Cl₂F₂Ru [Cmmm]; r²SCAN+rVV10 (remark: not the ground state); mean electron effective mass: 2.26 electron masses
SnTa₂Te₄ [Imm2]; PET-OMat-S (machine-learned potential); lowest optical phonon at the zone centre (negative if imaginary): 20.05 cm⁻¹
MgPd₂Zr [Cmmm]; HSE06 (remark: doubtful: it includes the strain energy of another functional's geometry); formation energy: -0.77 eV per atom
TlTaF8 [Amm2]; DSH; calculated band gap: 5.76 eV
LaSe5 [Cmcm]; r²SCAN+D3(BJ); formation energy: -0.78 eV per atom
Al₄Ga₂HgLa [P4/mmm]; r²SCAN; elastic constant C33: 142.4 GPa; elastic constant C44: 58.14 GPa; Poisson's ratio (Hill average): 0.281; longitudinal speed of sound in a polycrystal: 4.641 km/s; transverse speed of sound in a polycrystal: 2.562 km/s; elastic Debye temperature: 310.0 K
MnNi₃S₄ [P4̄3m]; vdW-DF-C09; density of states within about 0.2 eV of the Fermi level: 0.627 states/eV per atom; shear modulus (Hill average): 27.85 GPa; Young's modulus (Hill average): 74.25 GPa; elastic constant C11: 139.6 GPa; elastic constant C12: 41.18 GPa; elastic constant C44: 18.67 GPa
HfO₆SrTi₂ [P4/mmm]; MACE-MPA-0 (machine-learned potential); volume: 11.8 Å³ per atom
S₄Sc₃ [I4̄3d]; MACE-MPA-0 (machine-learned potential); bulk modulus: 84 GPa
D8m pentatungsten trisilicide, (110) plane strained biaxially by -0.8%; HSE06; calculated band gap: 0.00 eV [experiment: unstrained W5Si3 (I4/mcm): band gap 0 eV (a metal, no gap)]
NiRu₃ [P4/mmm]; AM05; calculated band gap: 0.00 eV
elemental nitrogen [P1̄], uniaxial strain ∥ [010]: +0.75%; rev-vdW-DF2; energy relative to the unstrained cell: -0.047 meV/atom; uniaxial stress, positive in tension: 0.022 GPa
Fe₂LaO₅Sr [P4/mmm]; r²SCAN; volume: 13.0 Å³ per atom
Br₂Pb₃Te₂ [C2/m], (001) plane strained biaxially by -0.75%; PBEsol; calculated smallest direct gap: 1.015 eV
AsB₄NP₂ [P3m1]; r²SCAN0; calculated band gap: 1.38 eV
Pd2AuTl [Pm-3m]; r²SCAN; calculated band gap: 0.00 eV
Al₅Cu₃IrPt [P4mm]; PBEsol; formation energy: -0.48 eV per atom
BaO₆Ti₂Y [P4/mmm]; PBEsol; formation energy: -3.25 eV per atom
AsPTe₃ [P2₁/m]; PET-OMat-S (machine-learned potential); formation energy: 0.09 eV per atom
C₂₀H₈S₂ [P2₁/c], pressure: 2 GPa; optB88-vdW; calculated band gap: 1.88 eV
CuF₆Sr₂ [Cmce]; r²SCANh; largest spin moment on one atom: 0.787 μB
C18H12N4 [P-1], at 1 GPa; r²SCAN+D3(BJ); volume: 9.8 Å³ per atom [experiment: C18H12N4 (P-1) at ambient pressure: volume 11.19 Å³/atom (295 K, diffraction)]
Cr3Hf2Ta3C8 [P2/m]; r²SCAN (remark: doubtful: it includes the strain energy of another functional's geometry); formation energy: -0.52 eV per atom
CSi₇ [Pm], pressure: 7.5 GPa; PET-OMat-S (machine-learned potential); volume: 16.4 Å³ per atom
2H-NbTe2 [P63/mmc]; rVV10; volume: 28.4 Å³ per atom [experiment: NbTe2 (C2/m): volume 26.20 Å³/atom (diffraction)]
BeMnS₂ [I4̄2d]; LDA; volume: 15.9 Å³ per atom
CuOSSn [P4/nmm], constrained to the CuGeOS lattice; rev-vdW-DF2; calculated band gap: 0.00 eV
IrPd₂ [Pnma]; PBEsol; density: 15.63 g/cm³; mean distance to the nearest neighbour: 2.664 Å; lattice constant a: 5.467 Å; lattice constant b: 3.852 Å; lattice constant c: 8.174 Å; mean distance from the Ir site to its 12 nearest neighbours: 2.721 Å
BiCa₂O₆P [Cmc2₁]; LDA; calculated smallest direct gap: 3.459 eV
ScGa6As7 [R3m]; r²SCAN; formation energy: -0.52 eV per atom
hcp elemental magnesium [P6₃/mmc], +3% (0001) biaxial strain, out-of-plane dimension fixed; r²SCAN; mean Fermi velocity: 10.33 10⁵ m/s; mean in-plane stress, positive in tension: 2.685 GPa
Ag₃Nb [P4/nmm], uniaxial strain ∥ [001]: -1.5%; LDA; calculated band gap: 0.00 eV